Simulation summary

## BaPbMo2O8 (space group I-4)
HSE06+BSE results
binding energy of the lowest direct exciton: 1.179 eV
energy of the lowest bright exciton: 3.670 eV
refractive index at 589 nm with excitons: 2.259

## K2NiF4-type Ca2SiO4, under biaxial strain of +2% in the (100) plane
HSE06+BSE results
binding energy of the lowest direct exciton: 0.602 eV
energy of the lowest bright exciton: 6.232 eV
refractive index at 589 nm with excitons: 1.966
expt.: unstrained Ca2SiO4 (larnite): refractive index = 1.715 (at 589 nm, single tabulated value)

## Ag2TeBr6 (space group R-3)
HSE06+BSE results
binding energy of the lowest direct exciton: 0.722 eV
energy of the lowest bright exciton: 2.387 eV

## YHfNbO6 (space group P-31c), on the lattice of LaHfNbO6
HSE06+BSE results
binding energy of the lowest direct exciton: 1.157 eV
energy of the lowest bright exciton: 4.086 eV
refractive index at 589 nm with excitons: 2.141

## SrZnS2O8 (space group P-3m1)
HSE06+BSE results
binding energy of the lowest direct exciton: 1.045 eV
refractive index at 589 nm with excitons: 1.687

## InNbO4 (space group P2/c), at 2 GPa
HSE06+BSE results
binding energy of the lowest direct exciton: 0.547 eV
energy of the lowest bright exciton: 4.569 eV
refractive index at 589 nm with excitons: 2.300

## monoclinic InVO4 (space group C2/m)
HSE06+BSE results
binding energy of the lowest direct exciton: 1.663 eV
energy of the lowest bright exciton: 3.711 eV
refractive index at 589 nm with excitons: 2.061

## SrSiNb2O8 (space group C2/m)
HSE06+BSE results
binding energy of the lowest direct exciton: 1.713 eV
energy of the lowest bright exciton: 4.904 eV
refractive index at 589 nm with excitons: 1.881

## Ca2ZrTiO6 (space group C2/m), at the lattice parameters of Sr2ZrTiO6
HSE06+BSE results
binding energy of the lowest direct exciton: 0.688 eV
refractive index at 589 nm with excitons: 2.307

## CuGaC4N4 (space group P-43m), +1.5% [111] uniaxial strain, lateral dimensions fixed
HSE06+BSE results
binding energy of the lowest direct exciton: 1.720 eV
energy of the lowest bright exciton: 3.114 eV
refractive index at 589 nm with excitons: 1.882

## HgMoO4 (space group C2/c)
HSE06+BSE results
binding energy of the lowest direct exciton: 0.614 eV
refractive index at 589 nm with excitons: 2.388

## wolframite-type InTaO4, [010] axis strained uniaxially by -1%
HSE06+BSE results
binding energy of the lowest direct exciton: 0.516 eV
refractive index at 589 nm with excitons: 2.232

## Sr2CdI6 (space group P-31m)
HSE06+BSE results
binding energy of the lowest direct exciton: 0.626 eV
energy of the lowest bright exciton: 2.897 eV
refractive index at 589 nm with excitons: 2.172

## SrLa2SnO6 (space group R3)
HSE06+BSE results
remark: doubtful
binding energy of the lowest direct exciton: 0.548 eV
energy of the lowest bright exciton: 4.921 eV
refractive index at 589 nm with excitons: 2.059

## LaCO3F (space group P-62m), +3.6% [0001]/[11-20] shear strain
HSE06+BSE results
remark: doubtful
binding energy of the lowest direct exciton: 1.612 eV
energy of the lowest bright exciton: 5.550 eV
refractive index at 589 nm with excitons: 1.783

## Ruddlesden-Popper Ba2SnO4 (space group I4/mmm), [100] axis strained uniaxially by +4.5%
G0W0+BSE results
binding energy of the lowest direct exciton: 0.521 eV
energy of the lowest bright exciton: 4.666 eV
refractive index at 589 nm with excitons: 2.021

## gamma-H4NBr, [100] axis strained uniaxially by -0.75%
HSE06+BSE results
binding energy of the lowest direct exciton: 0.571 eV
energy of the lowest bright exciton: 5.131 eV
refractive index at 589 nm with excitons: 1.864
expt.: unstrained H4NBr (cubic, Pm-3m): refractive index = 1.7108 (single crystal, at 589.3 nm, 298 K)

## BeO (space group P63/m)
HSE06+BSE results
binding energy of the lowest direct exciton: 0.802 eV
energy of the lowest bright exciton: 7.510 eV
refractive index at 589 nm with excitons: 1.684
expt.: BeO (bromellite (wurtzite type), P63mc): refractive index = 1.719 (at 589 nm); BeO (wurtzite, P63mc): exciton binding energy = 175 meV

## w-BN
HSE06+BSE results
binding energy of the lowest direct exciton: 0.557 eV
energy of the lowest bright exciton: 9.391 eV
refractive index at 589 nm with excitons: 2.164
expt.: BN (hexagonal, P63/mmc): exciton binding energy = 130 meV, or 0.13 eV; BN (zincblende, F-43m): refractive index = 2.1 (300 K)

## Ta2AsPO10 (space group P-4m2)
HSE06+BSE results
binding energy of the lowest direct exciton: 0.985 eV
energy of the lowest bright exciton: 5.065 eV
refractive index at 589 nm with excitons: 2.063

## ZrTiBr8 (space group P2)
HSE06+BSE results
binding energy of the lowest direct exciton: 1.704 eV
energy of the lowest bright exciton: 2.158 eV

## YAsO3 (space group R3m)
HSE06+BSE results
binding energy of the lowest direct exciton: 0.913 eV
energy of the lowest bright exciton: 4.869 eV
refractive index at 589 nm with excitons: 1.966

## smithsonite (ZnCO3) (space group R-3c), at 3 gigapascals
HSE06+BSE results
binding energy of the lowest direct exciton: 1.599 eV
energy of the lowest bright exciton: 6.074 eV
refractive index at 589 nm with excitons: 1.844
expt.: ZnCO3 (R-3c) at ambient pressure: refractive index = 1.7

## K2BaMo2O8 (space group R-3m), [1-100] axis strained uniaxially by -2%
HSE06+BSE results
binding energy of the lowest direct exciton: 2.597 eV
energy of the lowest bright exciton: 3.744 eV
refractive index at 589 nm with excitons: 1.848

## Li5HF4 (space group R-3m), under biaxial strain of +1% in the (0001) plane
HSE06+BSE results
binding energy of the lowest direct exciton: 1.814 eV
energy of the lowest bright exciton: 5.191 eV
refractive index at 589 nm with excitons: 1.596

## Sc2O2S (space group P-3m1), -4.5% [0001] uniaxial strain, lateral dimensions fixed
G0W0+BSE results
binding energy of the lowest direct exciton: 0.288 eV
refractive index at 589 nm with excitons: 2.381

## MgMoO4 (space group Cmcm)
HSE06+BSE results
binding energy of the lowest direct exciton: 2.213 eV
energy of the lowest bright exciton: 3.761 eV
refractive index at 589 nm with excitons: 1.927
expt.: MgMoO4 (C2/m): refractive index = 1.84 (powder, at 589 nm, greatest principal value, grain immersion in white light)

## ScInPbBr6 (space group P312)
HSE06+BSE results
binding energy of the lowest direct exciton: 0.680 eV
energy of the lowest bright exciton: 3.083 eV
refractive index at 589 nm with excitons: 2.365

## MoO3-II
HSE06+BSE results
binding energy of the lowest direct exciton: 1.177 eV
energy of the lowest bright exciton: 2.999 eV
refractive index at 589 nm with excitons: 2.449
expt.: MoO3 (Pnma): refractive index = 2.3

## GaPS2Se2 (space group C2)
HSE06+BSE results
binding energy of the lowest direct exciton: 0.348 eV
refractive index at 589 nm with excitons: 2.727

## ZrSiO4 (space group Pnc2), at the lattice parameters of TiSiO4
HSE06+BSE results
binding energy of the lowest direct exciton: 0.675 eV
energy of the lowest bright exciton: 5.566 eV
refractive index at 589 nm with excitons: 2.044
expt.: unstrained ZrSiO4 (zircon, I41/amd): refractive index = 1.925 (at 589 nm)

## GaNbO4 (space group I-4)
HSE06+BSE results
binding energy of the lowest direct exciton: 2.524 eV
energy of the lowest bright exciton: 4.295 eV
refractive index at 589 nm with excitons: 1.678